Computed values

When BiSbGe<sub>2</sub>O<sub>7</sub> in C2 is calculated with DFT-PBEsol, the directionally averaged hole effective mass (harmonic mean) is 1.309 m0.
When the (100) BeCd<sub>4</sub>Te<sub>5</sub> surface in Imm2 (d<sub>slab</sub> = 8.9 Å) is calculated with DFT-PBEsol, the γ<sub>surf</sub> is 0.3 J/m2.
When S substituting for P in PdWP2 in P63/mmc (1 in 16) is calculated with DFT-r2SCAN, the density of states N(E) averaged over approximately E<sub>F</sub> ± 0.4 eV is 0.269 states/eV per atom.
When the (001) surface of Sc5SbTe4 in I4/m (8.7 Å film) is calculated with DFT-PBEsol, the density of states N(E) averaged over approximately E<sub>F</sub> ± 0.2 eV is 0.649 states/eV per atom.
We ran HISS+SOC on an iodine dopant on a chlorine site in a sheet of SbSeCl (1/12 substitution) (remark: doubtful) and found that its electron affinity is 4.5 eV.
When Cs<sub>2</sub>ZnCl<sub>5</sub> in P4/mmm is calculated with TM, the density of states N(E) averaged over approximately E<sub>F</sub> ± 0.4 eV is 1.195 states/eV per atom.
We ran OFR2 on triclinic CuWO4 in P-1 (remark: not the ground state) and found that its largest atomic spin magnetic moment is 0.631 Bohr magnetons. Experimentally, it has an ordered moment of 0.67 μB (for Cu).
When a gold dopant on a mercury site in YHg<sub>3</sub> in P6<sub>3</sub>/mmc (1/18 substitution) is calculated with TM, the density of states N(E) averaged over approximately E<sub>F</sub> ± 0.4 eV is 0.519 states/eV per atom.
We ran DFT-PBEsol on the (100) surface of Li2RaSnSe4 in I-42m (10.7 Å film) and found that its ionization energy is 5.9 eV.
When BiSbSe<sub>2</sub>Te in R3m is calculated with r2SCAN+D3(BJ), the mean atomic volume is 30 Å3/atom.
When a hafnium dopant on a molybdenum site (site 2 of 2) in V<sub>5</sub>Mo<sub>3</sub> in P4/mmm (1/12 substitution) is calculated with DFT-PBEsol, the density of states N(E) averaged over approximately E<sub>F</sub> ± 0.4 eV is 1.155 states/eV per atom.
We ran DFT-HSE06 on the (100) surface of NbWB in Cmcm (4.9 Å film) and found that its density of states N(E) averaged over approximately E<sub>F</sub> ± 0.2 eV is 0.591 states/eV per atom.
We ran DFT-r2SCAN on a (111)-oriented slab of Ti<sub>3</sub>Te (about 7 Å thick, with hafnium in place of the outermost titanium) and found that its theoretical VBM–CBM gap is 0.0 eV.
We ran DFT-r2SCAN on a cadmium dopant on a gallium site in WCr<sub>4</sub>Ga in F-43m (1/4 substitution) and found that its density of states N(E) averaged over approximately E<sub>F</sub> ± 0.4 eV is 0.582 states/eV per atom.
When the (110) surface of CaNiGa2 in Cmcm (7.4 Å film) is calculated with r2SCAN+SOC (remark: doubtful: it includes the strain energy of another functional's geometry), the γ<sub>surf</sub> is 1.2 J/m2.
We ran DFT-r2SCAN on the (11-20) surface of LiRuO3 in R3c (10.0 Å film) and found that its work function is 5.8 eV.